K2Cu(CO3)2 (Fdd2): calculated and measured properties

Density. Calculations give 2.82 g/cm³ with DFT (r2SCAN), 2.92 g/cm³ with r²SCAN+rVV10 and 2.82 g/cm³ with r²SCAN+U. Measurements give 2.79 g/cm³ (single crystal).

Volume. Calculations give 13.99 Å³/atom with DFT (r2SCAN), 14.07 Å³/atom with DFT (PBEsol), 15.02 Å³/atom with CHGNet 0.3.0 (machine-learned potential), 13.65 Å³/atom with r²SCAN+D3(BJ), 14.01 Å³/atom with r²SCAN+U, 14.5 Å³/atom with hybrid DFT (HSE06) and 13.55 Å³/atom with r²SCAN+rVV10. Measurements give 14.11 Å³/atom (diffraction).